Computed values

With PET-OMat-S (machine-learned potential), we obtain for CdBr3 (C2) (remark: doubtful: it relaxed to a cell whose proportions differ from the given one's by over 8%) a bulk modulus of 2 GPa.

Calculations on ordered W0.25Mo0.75 (P2/m, no. 10) (+1.5% [001] uniaxial strain, lateral dimensions fixed) with WC yield a density of states within about 0.2 eV of the Fermi level of 0.603 states/eV per atom and a mean Fermi velocity of 6.893 10⁵ m/s.

Calculations on CdHgZnSe3 (P3m1, no. 156) with MACE-MPA-0 (machine-learned potential) yield a bulk modulus of 43 GPa.

Calculations on Mo2RhPt (Cmmm) (+4.5% shear strain between [100] and [010]) with DFT-LDA yield a density of states within about 0.2 eV of the Fermi level of 0.737 states/eV per atom, a mean Fermi velocity of 4.651 10⁵ m/s, an energy relative to the unstrained cell of 19.48 meV/atom and a shear stress of 9.633 GPa.

Calculations on SnBi3O7 (C222_1, no. 20) with DFT (PBEsol) yield an energy of formation of -1.36 eV per atom.

Calculations on Sc5SeO4 (R-3m, no. 166) with DFT (r2SCAN) yield a calculated band gap of 0.00 eV.

With DFT (PBEsol), we obtain for Ir4Zn3In3 (P2/m, no. 10) a volume of 17.4 Å³ per atom.

Calculations on Mn4CuTe8 (F-43m, no. 216) with hybrid DFT (HSE06) yield a density of states within about 0.4 eV of the Fermi level of 0.360 states/eV per atom, a spin polarisation near the Fermi level of 70.54 % and a largest spin moment on one atom of 4.228 μB.

With DFT (r2SCAN), we obtain for LiYbAu2P2 (P-3m1, no. 164) a bulk modulus of 62 GPa.

Calculations on CrRhPtPd (P4mm, no. 99) (+1.5% isotropic strain within the (100) plane) with hybrid DFT (HSE06) yield a calculated band gap of 0.00 eV.

Calculations on Sr3WS6 (C2/m, no. 12) with hybrid DFT (HSE06) (remark: doubtful: it includes the strain energy of another functional's geometry) yield an energy of formation of -1.35 eV per atom.

Calculations on V4ZrS10 (P-3m1, no. 164) (in the Hf4ZrS10 lattice) with TASK yield a density of states within about 0.4 eV of the Fermi level of 0.692 states/eV per atom, a spin polarisation near the Fermi level of 90.57 % and a largest spin moment on one atom of 1.666 μB.

Calculations on CoSc2O (R-3m, no. 166) with DFT (PBEsol) yield a density of states within about 0.2 eV of the Fermi level of 0.676 states/eV per atom, a mean Fermi velocity of 3.137 10⁵ m/s, a shear modulus (Hill average) of 60.45 GPa, a Young's modulus (Hill average) of 158.5 GPa, an elastic constant C11 of 231.0 GPa and an elastic constant C12 of 86.48 GPa.

Calculations on LaAuAg (I4mm) (on the lattice of HfAuAg) with OFR2 yield a density of states within about 0.2 eV of the Fermi level of 0.399 states/eV per atom and a mean Fermi velocity of 7.013 10⁵ m/s.

With HSE06+D3, we obtain for C5H6N2O5 (P-1) (at 2 GPa) a volume of 8.3 Å³ per atom. Measurements on C5H6N2O5 (P-1) at ambient pressure find a volume of 9.51 Å³/atom (298 K, diffraction).

Calculations on CaTaN2 (I41/amd) with DFT-LDA yield a density of states within about 0.2 eV of the Fermi level of 0.308 states/eV per atom.